Calculations on Nb3Co2Al3 [P-62m] with LDA yield a density of states within about 0.2 eV of the Fermi energy of 1.060 states/eV per atom and a maximum local spin moment of 0.000 Bohr magnetons. With r²SCAN+D3(BJ), we obtain for SrBi2S4 [Cmcm] a cell volume per atom of 26 Å³/atom. Calculations on Ge4SeTe3 [Cm, no. 8] (-1.2% (001) biaxial strain) with HSE06 yield a theoretical band gap of 0.7 eV. With HSE06, we obtain for GaAl3BP5 [R3m, no. 160] a theoretical band gap of 1.9 eV. Calculations on BaCr2O4 [Imma] with r²SCAN (remark: not the ground state) yield a cell volume per atom of 13 Å³/atom. When BaCr2O4 (Pmmn) is measured, the volume is 13.37 Å³/atom (diffraction). Calculations on ZnScPdNi intermetallic [F-43m, no. 216] with LDA yield a theoretical band gap of 0.0 eV. Calculations on the zirconium titanium molybdenum nitride ZrTi2MoN4 [R3m, no. 160] (-1.5% (0001) biaxial strain) with PET-MAD-S 1.6 (machine-learned potential) yield an energy relative to the unstrained structure of 4.379 meV per atom and a mean in-plane stress σ∥ (positive = tensile) of -4.735 GPa. Calculations on Cr2FePt9 intermetallic [P4/mmm, no. 123] with PBEsol+SOC yield a theoretical band gap of 0.0 eV. With MACE-MPA-0 (machine-learned potential), we obtain for CrCo7 intermetallic [P-6m2, no. 187] a compression modulus of 201 GPa. With r²SCAN, we obtain for Sr2TiSnO6 [Fm-3m] a density ρ of 5.719 g/cm3, an average nearest-neighbor distance of 2.134 angstrom, a unit-cell parameter a of 7.982 angstrom and a mean Sr-site bond distance (CN = 12) of 2.822 angstrom. With B1WC, we obtain for YOBr [P4/nmm, no. 129] a theoretical direct band gap of 5.709 eV. With SevenNet-l3i5 (machine-learned potential), we obtain for CoNiPt2 intermetallic [P-6m2, no. 187] a lowest ω_opt(Γ) (< 0 if imaginary) of 37.00 cm-1. Calculations on Pt2Cu3 intermetallic [R-3m, no. 166] with PET-OMat-S (machine-learned potential) yield a compression modulus of 181 GPa. Calculations on NbV5C2As2 [Amm2, no. 38] with PET-OMat-S (machine-learned potential) yield an E_f of -0.5 eV per atom. With HSE06, we obtain for Ru2PtNiAl4 intermetallic [P4mm, no. 99] an E_f of -0.9 eV per atom. With AM05, we obtain for Hf3ZrC2 [C2/m] (remark: doubtful: it includes the strain energy of another functional's geometry) a configurational energy (R-3m ordering taken as zero) of 0.111 meV per atom. Calculations on A7 P [R-3m, no. 166] (-2% (0001) biaxial strain) with rev-vdW-DF2 yield a power reflection coefficient at 589 nm of 58.89 %, a n at 589 nm of 4.535, an extinction coefficient at 589 nm of 3.673, a n at 193 nm of 1.050 and an extinction coefficient at 193 nm of 3.079. Experiment gives unstrained P (white (yellow), I-43m) a refractive index of 2.144. Calculations on Ga4S4SeTe [C2/m, no. 12] (pressurized to 3 GPa) with rev-vdW-DF2 yield a theoretical band gap of 0.0 eV. Calculations on beta-SnS (+2% (001) biaxial strain) with HSE06 yield a theoretical band gap of 0.7 eV. As measured, unstrained SnS (Pnma) has a band gap of 1.01 eV (powder, diffuse reflectance spectroscopy). Calculations on SrCaPb intermetallic [Pnma, no. 62] with mBJ yield a theoretical band gap of 0.7 eV. Calculations on the tantalum tungsten boride Ta3WB4 [Pm, no. 6] with SOGGA (remark: doubtful: it includes the strain energy of another functional's geometry) yield a configurational energy (Cm ordering taken as zero) of -0.163 meV per atom. Calculations on Zr5MnRh4 intermetallic [P4/mmm, no. 123] with HSE06 yield a theoretical band gap of 0.0 eV. With PBEsol, we obtain for the strontium iron bismuth oxide SrFeBi2O6 [R3, no. 146] (uniaxially strained by +3% along [0001], zero transverse strain) a maximum local spin moment of 3.756 Bohr magnetons, an energy relative to the unstrained structure of 4.519 meV per atom and a uniaxial stress (+ tensile, − compressive) of 3.724 GPa. Calculations on the rubidium osmium fluoride RbOsF6 [R-3m, no. 166] with PET-OMat-S (machine-learned potential) yield a lowest ω_opt(Γ) (< 0 if imaginary) of -57.13 cm-1. With PET-OMat-S (machine-learned potential), we obtain for Cs2NaCoC6N6 [Fm-3m] an E_f of -0.3 eV per atom. With PBEsol, we obtain for ilmenite-type ZnGeO3 [R-3] (+1.5% shear strain between [0001] and [1-100]) an electron band mass of 0.23 m0. With MACE-MPA-0 (machine-learned potential), we obtain for Ba2PtNi3 intermetallic [R-3m, no. 166] a cell volume per atom of 20 Å³/atom. With HSE06, we obtain for Y2Pd6In intermetallic [P-3m1, no. 164] (remark: without LO-TO splitting) a highest-frequency Γ mode without LO–TO splitting of 260 cm-1. Calculations on the lead cadmium selenide Pb3CdSe4 [Amm2, no. 38] (pressurized to 4 GPa) with r²SCAN (remark: doubtful) yield a n at 589 nm of 4.943 and an extinction coefficient at 589 nm of 1.734. With HSE06+D3(BJ), we obtain for BiSBr [P3m1] a theoretical direct band gap of 2.388 eV. Experimentally, BiSBr (Pnma) has a smallest direct gap of 2.03 eV (film, photothermal deflection spectroscopy). With PET-OMat-S (machine-learned potential), we obtain for V8Re intermetallic [I4/mmm, no. 139] a cell volume per atom of 14 Å³/atom. Calculations on the rubidium potassium lead phosphide RbKPb2P2 [P3m1, no. 156] with M06-SX yield a theoretical direct band gap of 1.030 eV.